[HSE06 hybrid DFT] PdO2F (C2221), on the lattice of NiO2F: mean density of states in a window of roughly ±0.2 eV centred on E_F = 0.258 states/eV per atom
[DFT (PBEsol)] Ir3Ni (P-6m2): mean density of states in a window of roughly ±0.2 eV centred on E_F = 1.365 states/eV per atom, average Fermi velocity = 3.429 10⁵ m/s, direction-averaged Drude plasma frequency = 6.786 eV, intraband plasma energy for polarisation parallel to the basal plane = 6.928 eV, bare c-axis plasma frequency ω_p,c = 6.493 eV, mean ρ_0 × λ over crystal directions = 5.142 10⁻¹⁶ Ω m²
[HSE06 hybrid DFT] V5Pd (Cmmm): mean density of states in a window of roughly ±0.2 eV centred on E_F = 0.599 states/eV per atom
[r2SCAN+rVV10] W, +1% uniaxial strain along [111], other dimensions held: mean density of states in a window of roughly ±0.2 eV centred on E_F = 0.399 states/eV per atom, average Fermi velocity = 8.671 10⁵ m/s, direction-averaged Drude plasma frequency = 7.597 eV, intraband plasma energy for polarisation parallel to the basal plane = 7.610 eV, bare c-axis plasma frequency ω_p,c = 7.570 eV, mean ρ_0 × λ over crystal directions = 8.778 10⁻¹⁶ Ω m² [expt.: W (Im-3m): product of resistivity and mean free path 10.1 10⁻¹⁶ Ω m² (film, by Fuchs' model, Fuchs-Sondheimer fit of resistivity against thickness); unstrained W (Im-3m): plasma energy 6.41 eV (Drude fit by eye to infrared optical constants), plasma energy 7 eV (infrared surface-wave interferometry), plasma energy 6.4 eV]
[r2SCAN meta-GGA] NbAs2 (P6422): mean density of states in a window of roughly ±0.2 eV centred on E_F = 0.528 states/eV per atom
[rSCAN] Ti2IrAl5 (C222): mean density of states in a window of roughly ±0.2 eV centred on E_F = 0.469 states/eV per atom
[r2SCAN meta-GGA] Au4GaAl3 (P4/mmm), on the lattice of Rh4GaAl3: mean density of states in a window of roughly ±0.2 eV centred on E_F = 0.274 states/eV per atom
[revTPSS] K2TiRuO6 (Amm2): mean density of states in a window of roughly ±0.2 eV centred on E_F = 0.245 states/eV per atom
[r2SCAN+SOC] Cu2GeS3 (Imm2): mean density of states in a window of roughly ±0.2 eV centred on E_F = 0.063 states/eV per atom
[rVV10] Ca3Hg2P4 (C2/m), on the lattice of Ca3Zn2P4: mean density of states in a window of roughly ±0.2 eV centred on E_F = 0.105 states/eV per atom
[DFT-LDA] LuCuSi (P63mc): mean density of states in a window of roughly ±0.2 eV centred on E_F = 0.177 states/eV per atom
[DFT-LDA] InNiBi (F-43m): mean density of states in a window of roughly ±0.2 eV centred on E_F = 0.404 states/eV per atom, average Fermi velocity = 7.901 10⁵ m/s
[OFR2] PbGeTe4 (I422), +0.5% biaxial strain in the (001) plane: mean density of states in a window of roughly ±0.2 eV centred on E_F = 0.161 states/eV per atom, strain-induced change in total energy = 0.331 meV per atom, mean biaxial stress (tension positive) = 0.446 GPa
[HSE06 hybrid DFT] MnPd2Pt (P4/mmm): mean density of states in a window of roughly ±0.2 eV centred on E_F = 0.464 states/eV per atom, electron spin polarization in an energy window around E_F = -47.81 %, Hill shear modulus = 67.02 GPa, polycrystalline Young's modulus (Hill) = 177.6 GPa, C11 = 221.7 GPa, C12 = 132.7 GPa
[DFT (PBEsol)] TiNbZn2 (P4/mmm), +2% uniaxial strain along [100], other dimensions held: mean density of states in a window of roughly ±0.2 eV centred on E_F = 0.685 states/eV per atom, average Fermi velocity = 3.765 10⁵ m/s, strain-induced change in total energy = 3.802 meV per atom, stress along the uniaxial loading direction (positive for tension) = 3.942 GPa
[r2SCAN meta-GGA] Y2NiZn (P4/mmm): mean density of states in a window of roughly ±0.2 eV centred on E_F = 0.614 states/eV per atom, direction-averaged Drude plasma frequency = 4.444 eV, intraband plasma energy for polarisation parallel to the basal plane = 4.656 eV, bare c-axis plasma frequency ω_p,c = 3.988 eV, mean ρ_0 × λ over crystal directions = 13.43 10⁻¹⁶ Ω m², ρλ figure of merit for basal-plane transport = 12.27 10⁻¹⁶ Ω m²
[DFT (PBEsol)] HfTi2Ag2NiAl3 (Amm2): mean density of states in a window of roughly ±0.2 eV centred on E_F = 0.660 states/eV per atom, Hill shear modulus = 50.64 GPa, polycrystalline Young's modulus (Hill) = 134.6 GPa, ν_VRH = 0.328, aggregate compressional wave velocity V_P = 5.223 km/s, transverse elastic wave velocity in the polycrystal = 2.640 km/s
[DFT (PBEsol)] Ti4C3 (R3m): mean density of states in a window of roughly ±0.2 eV centred on E_F = 0.522 states/eV per atom
[DFT-LDA] MoS3 (Imma), -1% biaxial strain in the (001) plane: mean density of states in a window of roughly ±0.2 eV centred on E_F = 0.730 states/eV per atom
[WC] NiSi2 (Fm-3m): mean density of states in a window of roughly ±0.2 eV centred on E_F = 0.297 states/eV per atom, average Fermi velocity = 6.587 10⁵ m/s
[r2SCAN meta-GGA] ordered Zr1.5Ti1.5C2 (C2), on the lattice of Zr3Mo3C4: mean density of states in a window of roughly ±0.2 eV centred on E_F = 0.578 states/eV per atom
[DFT-LDA] LuAl2Si2 (P-3m1), -1.6% biaxial strain in the (0001) plane: mean density of states in a window of roughly ±0.2 eV centred on E_F = 0.332 states/eV per atom
[HSE06 hybrid DFT] MoIrAl (Imma): mean density of states in a window of roughly ±0.2 eV centred on E_F = 0.555 states/eV per atom
[MS-B86bl] MoCu2Ag (P4/mmm), on the lattice of MoPt2Ag: mean density of states in a window of roughly ±0.2 eV centred on E_F = 0.613 states/eV per atom, average Fermi velocity = 4.312 10⁵ m/s
[PBEsol+SOC] MnAu4 (I4/m): mean density of states in a window of roughly ±0.2 eV centred on E_F = 0.325 states/eV per atom, maximum atom-resolved spin moment = 3.917 Bohr magnetons, maximum absolute site-resolved orbital moment m_orb = 0.010 Bohr magnetons [expt.: ordered moment 4.15 μB (for Mn)]
[MS0] CV2 (P-3m1), +5.4% shear strain between [0001] and [1-100]: mean density of states in a window of roughly ±0.2 eV centred on E_F = 0.441 states/eV per atom, average Fermi velocity = 2.923 10⁵ m/s, strain-induced change in total energy = 4.948 meV per atom, shear stress = 0.593 GPa
[r2SCAN+rVV10] Ca3Al4Ga2 (P-62m) (remark: doubtful): mean density of states in a window of roughly ±0.2 eV centred on E_F = 0.327 states/eV per atom
[DFT (PBEsol)] Mg4LaY (F-43m): mean density of states in a window of roughly ±0.2 eV centred on E_F = 1.082 states/eV per atom
[HSE06 hybrid DFT] SrAg2Si2 (I4/mmm), on the lattice of SrAg2Zn2: mean density of states in a window of roughly ±0.2 eV centred on E_F = 0.304 states/eV per atom
[r2SCAN-L] moncheite (PtTe2): mean density of states in a window of roughly ±0.2 eV centred on E_F = 0.396 states/eV per atom, average Fermi velocity = 4.746 10⁵ m/s
[DFT-LDA] Y3TiO (Pm-3m), on the lattice of Y3ZrO: mean density of states in a window of roughly ±0.2 eV centred on E_F = 1.328 states/eV per atom
[v2-sregTM] MnGa (Pm-3m): mean density of states in a window of roughly ±0.2 eV centred on E_F = 0.752 states/eV per atom, average Fermi velocity = 4.014 10⁵ m/s, electron spin polarization in an energy window around E_F = -46.07 %, maximum atom-resolved spin moment = 3.152 Bohr magnetons